Computed values

At the DFT-PBEsol level, orthorhombic TaScO₄ (Cmmm, orthorhombic) shows an a of 6.660 Å, a unit cell dimension b of 6.852 Å, a c of 3.112 Å, a mass density of 6.780 g/cm3, a mean NN distance of 1.997 Å and a minimum distance from Ta to its nearest neighbors of 1.959 Å.
At the PBE+U level, rhombohedral Al₁₀FeLiO₁₇ (R3m, rhombohedral) shows a ΔHf of -3.19 eV per atom.
According to DFT (LDA), rhombohedral double perovskite TaBiBa₂O₆ (-1% isotropic strain within the (0001) plane) has an electron effective mass m* of 0.45 mₑ.
According to PBEsol+D3(BJ), trigonal Ga₃InSeS₃ (P3m1, trigonal) (under uniaxial strain of -2% in the [0001] direction) has a strain-induced change in total energy of 1.831 meV per atom and a uniaxial stress σ (positive in tension) of -1.237 GPa.
According to DFT-PBE, Ti4O5 (I4/m) (at 3 GPa) has an a of 6.603 Å, a c of 4.156 Å, a mass density of 4.976 g/cm3, a mean NN distance of 2.037 Å, a minimum distance from Ti to its nearest neighbors of 2.005 Å and a longest Ti bond length in the first coordination shell of 2.139 Å. In experiments on Ti4O5 (tetragonal, I4/m) at ambient pressure, a = 6.632, c = 4.156 Å (phase stable below 720 C, X-ray diffraction).
According to DFT-PBE, rhombohedral ZnSiN₂ (R3̄m, rhombohedral) (-1% isotropic strain within the (0001) plane) has an a of 2.815 Å, a c of 15.15 Å, a mass density of 5.821 g/cm3, a mean NN distance of 1.992 Å, a minimum distance from Si to its nearest neighbors of 1.916 Å and a longest Si bond length in the first coordination shell of 1.916 Å.
At the DFT (LDA) level, monoclinic SnZrO₄ (C2, monoclinic) (biaxially strained by +1.5% in the (001) plane, cell otherwise fixed) (remark: doubtful: a control may not isolate what it is meant to, or may not be quite as described) shows an electron effective mass m* of 0.73 mₑ.
According to DFT (LDA), hexagonal Cd₂AsBr (P6̄m2, hexagonal) has a calculated band-gap energy of 0.00 eV.
At the DFT-PBEsol level, hexagonal Na₆GeS (P6̄m2, hexagonal) (at 4 gigapascals) shows an a of 4.854 Å, a c of 8.528 Å, a mass density of 2.316 g/cm3, a mean NN distance of 2.796 Å, a minimum distance from Na to its nearest neighbors of 2.762 Å and a longest Na bond length in the first coordination shell of 3.179 Å.
According to PET-MAD-S 1.6 (machine-learned potential), monoclinic Cs₂SiS₄ (C2/m, monoclinic) has a cell volume per atom of 32.2 A^3/atom.
According to DFT-PBE, rhombohedral TaLi₂AsO₆ (R3, rhombohedral) (biaxially strained by +2.4% in the (0001) plane, cell otherwise fixed) has a strain-induced change in total energy of 11.05 meV per atom and a half-trace of the in-plane stress tensor (compression negative) of 7.084 GPa.
According to DFT-PBE, monoclinic Fe₃Mn (C2/m, monoclinic) (under uniaxial strain of +1.5% in the [001] direction) has a magnetization M of 0.00 μ_B/atom.
According to DFT-PBE, Cd4Mn2Se3Te3 (Pm) (-1.2% biaxial strain in the (001) plane) has an a of 7.651 Å, a unit cell dimension b of 4.431 Å, a c of 10.99 Å, a mass density of 5.254 g/cm3, a mean NN distance of 2.666 Å and a minimum distance from Te to its nearest neighbors of 2.714 Å.
At the DFT-PBEsol level, wurtzite BeO (-1% isotropic strain within the (0001) plane) shows a strain perpendicular to the (0001) plane of 0.371 %.
At the WC level, Mg2Cd2STe3 (Pmm2) shows a calculated minimum vertical band gap of 1.031 eV.
At the RPBE level, orthorhombic VScPb₂O₆ (Amm2, orthorhombic) shows a ΔHf of -2.13 eV per atom.
At the DFT (r2SCAN) level, cubic TiP (Fm3̄m, cubic) (initial space group C2/m) (remark: doubtful: it includes the strain energy of another functional's geometry) shows an energy difference ΔE with respect to the P63/mmc phase of -43.96 meV per atom.
At the MACE-MPA-0 (machine-learned potential) level, ZrSnS4 (P-4m2) shows a cell volume per atom of 22.2 A^3/atom.
At the DFT (LDA) level, cubic AlRu (P2₁3, cubic) (constrained to the RuSi lattice) shows a Poisson's ratio from the Hill-averaged bulk and shear moduli of 0.338, a longitudinal acoustic velocity (polycrystalline average) of 6.965 km/s, a transverse elastic wave velocity in the polycrystal of 3.444 km/s and an elastic Debye temperature θD of 492.7 K. In experiments on unstrained AlRu (Pm-3m), the Poisson's ratio is 0.28 (polycrystal, experimental column of Table 8).
At the rev-vdW-DF2 level, Ga2SeTe2 (R3m) (on the lattice of Sb2SeTe2) shows a mean NN distance of 2.818 Å and a Ga-site bond length averaged over the 6 nearest neighbours of 2.927 Å.
At the DFT (r2SCAN) level, monoclinic Sb₂O₅ (P2₁/c, monoclinic) (+0.8% isotropic strain within the (100) plane) shows a cell volume per atom of 11.6 A^3/atom. Measurements on unstrained Sb2O5 (C2/c) find a volume of 11.37 Å³/atom (diffraction).
At the WC level, orthorhombic Ti₃ZrSi₄ (Pmmm, orthorhombic) shows a cell volume per atom of 15.2 A^3/atom.
According to HSE06@PBE, tetragonal GeSiO₄ (P4̄2₁m, tetragonal) (under uniaxial strain of +1.5% in the [001] direction) has a calculated band-gap energy of 4.78 eV.
According to DFT (r2SCAN), V3Pb (Pm-3n) (on the lattice of V3Ge) has a density of states within about 0.2 eV of the Fermi energy of 1.067 states/eV per atom.